Calculated properties

Calculations on tetragonal AlFe₂Mn [P4/mmm] with GGA-PBEsol yield a second-order elastic constant C33 of 209.6 GPa, a second-order elastic constant C44 of 140.0 GPa, a maximum site-projected spin moment of 2.143 μ_B, a magnetocrystalline anisotropy energy E_MCA (positive favors an easy axis) of -0.016 meV per atom, a magneto-crystalline anisotropy energy (MAE) per volume (positive values favour an easy axis) of -0.222 MJ/m³ and a μ_orb of the most magnetic element of 0.013 μ_B.

With GGA-PBEsol, we obtain for monoclinic HgCs₂Se₂ [C2/m] (+1.2% biaxial strain in the (001) plane) a hole effective mass (harmonic mean over directions) of 0.893 m_e, a strain-induced change in total energy of 0.811 meV per atom and a mean in-plane stress σ∥ (positive = tensile) of 0.295 GPa.

Calculations on orthorhombic CoTa₃ [Cmcm] with PET-OMat-S (machine-learned potential) yield a bulk elastic modulus of 192 GPa.

Calculations on orthorhombic tritin tetraoxide (Sn₃O₄) [Pbam] with r²SCAN yield a bulk elastic modulus of 46 GPa.

Calculations on tetragonal Ca₂Sr₂Sb₂S [I4/mmm] with MS-PBEl yield a hole effective mass (harmonic mean over directions) of 0.389 m_e.

Calculations on rhombohedral SnAl₂ZnO₆ [R3] with MACE-MPA-0 (machine-learned potential) yield a min. optical phonon freq. at Γ (imag. as negative) of 135.5 cm⁻¹.

With PBEsol+U, we obtain for Cd2ZnC10N4O8H14Cl4 [P-1] a calculated E_gap of 2.53 eV.

With TM, we obtain for cubic Al₂Lu₆O [Fm3̄m] a N(E) within ~0.2 eV of EF of 0.798 states/eV per atom.

As measured, unstrained MoSe2 (P63/mmc) has a band gap of 1.1 eV (indirect). With rev-vdW-DF2, we obtain for monoclinic molybdenum(IV) selenide (MoSe₂) [P2₁/m] (-3.6% biaxial strain in the (001) plane, other dimensions held) a calculated E_gap of 0.00 eV.

With MACE-MPA-0 (machine-learned potential), we obtain for rhombohedral AlCd₃ScO₆ [R3m] a cell volume per atom of 13.8 Å^3/atom.

Calculations on YTaGe [P4/nmm] with optB88-vdW (remark: doubtful: it includes the strain energy of another functional's geometry) yield a heat of formation of -0.56 eV per atom.

Calculations on rhombohedral Tl₄CdP₄Se [R3m] with GGA-PBEsol yield a heat of formation of 0.07 eV per atom.

Experimentally, Li2SrNb2O7 (I4/mmm) has a = 3.958, c = 18.011 Å (diffraction). With HSE, we obtain for Li2SrNb2O7 [I4/mmm] a unit cell dimension a of 3.937 Å, a unit-cell parameter c of 18.16 Å, a crystal density of 4.713 g/cm³, a mean nearest-neighbor separation of 2.023 Å, a minimum first-shell coordination distance d_min of Li of 2.056 Å and a longest Li–X distance (X = first-shell neighbor) of 2.056 Å.

With HSE, we obtain for NbMoAuAl5 [Pmm2] a θD from the mean sound velocity of 489.6 K.

Calculations on orthorhombic Ni₂Pt₂CoFe₃ [Pmmm] (+0.75% uniaxial strain along [100]) with MACE-MPA-0 (machine-learned potential) yield a strain-induced change in total energy of 0.348 meV per atom and a σ_uniaxial (tensile > 0) of 1.165 GPa.

With r²SCAN, we obtain for tetragonal TaZrScO₆ [P4₂nm] (at 10 GPa) a unit cell dimension a of 4.726 Å, a unit-cell parameter c of 9.451 Å, a crystal density of 6.501 g/cm³, a mean nearest-neighbor separation of 1.994 Å, a minimum first-shell coordination distance d_min of Zr of 2.057 Å and a longest Zr–X distance (X = first-shell neighbor) of 2.092 Å.

With LDA, we obtain for N [P-1] (+1.5% uniaxial strain along [010]) a me* of 1.34 m_e.

Calculations on tetragonal Rh₂UGe₂ [I4/mmm] (+2.4% uniaxial strain along [100]) with HSE12s yield a N(E) within ~0.4 eV of EF of 0.368 states/eV per atom and a maximum site-projected spin moment of 2.114 μ_B.

With r2SCAN+D3(BJ), we obtain for hexagonal Ti₃C₂As [P6₃/mmc] a cell volume per atom of 12.0 Å^3/atom.

With GGA-PBEsol, we obtain for V4CrRu3 [P4/mmm] a N(E) within ~0.2 eV of EF of 1.052 states/eV per atom.

Calculations on rhombohedral Au₃Mo [R3̄m] with TM yield a cell volume per atom of 16.6 Å^3/atom.

Calculations on orthorhombic trichromium dicarbide (Cr₃C₂) [Pnma] with LDA yield a N(E) within ~0.4 eV of EF of 0.701 states/eV per atom.

With GGA-PBEsol, we obtain for tetragonal Cu₂SrSiS₄ [P4̄2c] (at 4.5 GPa) (remark: doubtful) a me* of 0.29 m_e.

Calculations on monoclinic CuBSSe [Cc] (-0.8% biaxial strain in the (100) plane) with sX-LDA yield a calculated smallest valence-to-conduction band gap at the same k-point of 2.359 eV and a median of the optical transition energies of 6.318 eV.

Calculations on rhombohedral Sn₃SbO₄F₃ [R3] with DSH yield a calculated smallest valence-to-conduction band gap at the same k-point of 5.186 eV.

Calculations on orthorhombic SnGeSe₂ [Pmc2₁] with HSE yield a calculated E_gap of 1.14 eV.

Calculations on orthorhombic AlGa₃PAs₃ [Pmm2] (+3% uniaxial strain along [100]) with HSE yield a longest Ga–X distance (X = first-shell neighbor) of 2.475 Å and an average lateral strain of -0.657 %.

Calculations on C8O4Te2 [Pca21] with PBEsol+D3(BJ) (remark: doubtful: it includes the strain energy of another functional's geometry) yield a heat of formation of 0.10 eV per atom.

With LDA, we obtain for tetragonal YLiO₂ [P4/nmm] (remark: doubtful: it includes the strain energy of another functional's geometry) a heat of formation of -3.20 eV per atom.

With HSE, we obtain for tetragonal Al₅AgTi₄ [P4/mmm] a calculated E_gap of 0.00 eV.

With HSE, we obtain for rhombohedral Zr₃TiS₆Se₂ [R3̄m] (remark: doubtful: it includes the strain energy of another functional's geometry) a heat of formation of -1.59 eV per atom.

Experiment gives NiTiO3 (R-3) an ordered moment of 2.25 μB (powder, for Ni, neutron diffraction). Calculations on ilmenite NiTiO3 [R-3] with GGA-PBEsol yield a maximum site-projected spin moment of 1.486 μ_B.